Calculated properties

SnBi₂FeO₆ (No. 8) by DFT-HSE06 (remark: not the ground state) → magnetic moment 0.40 Bohr magnetons per atom
Ni₃Fe₁₃ (No. 123) by PET-OMat-S (machine-learned potential) → V/N 11.5 Å³ per atom
Al₄PN₃ (No. 215) by r²SCAN+D3(BJ) → E_f -1.17 eV atom⁻¹
ZrTi₂PbS₆ (No. 123) by SevenNet-0 (machine-learned potential) (remark: doubtful: it relaxed to a cell whose proportions differ from the given one's by over 8%) → frequency of the lowest Γ-point optical mode (negative values denote imaginary frequencies) -159.4 1/cm
Hf2ZrNiSi4 (Pm) by LAK (remark: doubtful: it includes the strain energy of another functional's geometry) → E_f -0.49 eV atom⁻¹
ReSSe (No. 164), on the lattice of WSSe by SCAN → computed Eg 0.00 eV; vs measured: unstrained ReSSe (alloy, P-1): optical gap 1.39 eV (exciton peak in optical absorption)
Sc2In2GaN5 (Cm) by DFT-PBEsol (remark: without LO-TO splitting) → top zone-centre optical mode 591 1/cm
InGaP2 (P3m1) by GFN1-xTB (tight binding) → V/N 24.1 Å³ per atom
Sn₂PdCu₂Ag₃ (No. 160) by DFT-r2SCAN → computed Eg 0.00 eV
Bi₃AlIn₂ (No. 156), on the lattice of In2AlSb3 by DFT-r2SCAN → ⟨dNN⟩ 2.755 Å, avg. NN distance at the Bi site (4 neighbors) 2.786 Å
GaInScN₃ (No. 44), +2.4% biaxial strain in the (001) plane by GW (G0W0@PBE) → computed Eg 1.89 eV
TaNb₄N₅ (No. 139) by MACE-MPA-0 (machine-learned potential) → frequency of the lowest Γ-point optical mode (negative values denote imaginary frequencies) 17.11 1/cm
MoNbN₂ (No. 164) by DFT-r2SCAN → electronic density of states near the Fermi level (within about 0.2 eV) 0.393 states/eV per atom
hafnium monosilicide (HfSi) (No. 65) by optB88-vdW → V/N 17.9 Å³ per atom; vs measured: HfSi (Pnma): volume 16.97 Å³/atom (diffraction)
NiCoPtSi₆ (No. 107) by DFT-PBE → density 6.314 g/cm3, ⟨dNN⟩ 2.352 Å, a 3.851 Å, unit cell dimension c 17.07 Å, avg. NN distance at the Pt site (8 neighbors) 2.502 Å
NbTi₃C₄ (No. 166) by DFT-PBE → V/N 10.5 Å³ per atom
NbSn₂VSe₈ (No. 10) by DFT (LDA) → electronic density of states near the Fermi level (within about 0.4 eV) 0.425 states/eV per atom, spin polarization around the Fermi energy 35.85 %, largest local spin magnetic moment μ_spin 1.456 μ_B
HZO (HfZrO₄) (No. 65), -0.8% uniaxial strain along [001] by HSE06@PBE → computed minimum direct energy gap 5.623 eV
WTiC (No. 156) by DFT-PBE → E_f -0.50 eV atom⁻¹
SiGe (No. 25) by r²SCAN+rVV10 → E_f 0.02 eV atom⁻¹
SnZrBa₂O₆ (No. 123), -1% uniaxial strain along [110] by MACE-MPA-0 (machine-learned potential) → V/N 15.0 Å³ per atom
ZnMg₂CdS₃Se (No. 8), +2.4% biaxial strain in the (001) plane, other dimensions held by PBE0@PBE → computed Eg 3.52 eV
In₂PSb (No. 115) by DFT-PBE → B0 46 GPa
lead orthosilicate (Pb₂SiO₄) (No. 139) by DFT-PBE → mh* (harmonic average over directions) 0.890 m₀
Pb₂STe (No. 129) by DFT-r2SCAN → a 4.452 Å, unit cell dimension c 12.50 Å, density 7.695 g/cm3, ⟨dNN⟩ 2.996 Å, minimum distance from S to its nearest neighbors 2.930 Å, first-shell S bond distance (max.) 3.149 Å
Ni₈CoFe₃ (No. 10), +0.75% uniaxial strain along [001] by DFT-r2SCAN → magnetic moment 1.40 Bohr magnetons per atom
Ta3As5 (Pmmm) by DFT-PBEsol → electronic density of states near the Fermi level (within about 0.2 eV) 0.556 states/eV per atom
cubic zinc sulphide by DFT-PBEsol → V/N 19.2 Å³ per atom; vs measured: volume 19.09 Å³/atom (diffraction)
Zn₂HgCd₃S₆ (No. 8), +2.4% uniaxial strain along [100] by HSE06@PBE → computed minimum direct energy gap 1.812 eV
AlIn₂Sb₃ (No. 44), on the lattice of Ga2AlSb3 by DFT-PBE → mh* (harmonic average over directions) 0.133 m₀
Ta2TiVC4 (P2/m) by DFT-r2SCAN (remark: doubtful: it includes the strain energy of another functional's geometry) → E_f -0.77 eV atom⁻¹
face-centered cubic cobalt by DFT (LDA) → B0 256 GPa; vs measured: bulk modulus 182 GPa (300 K)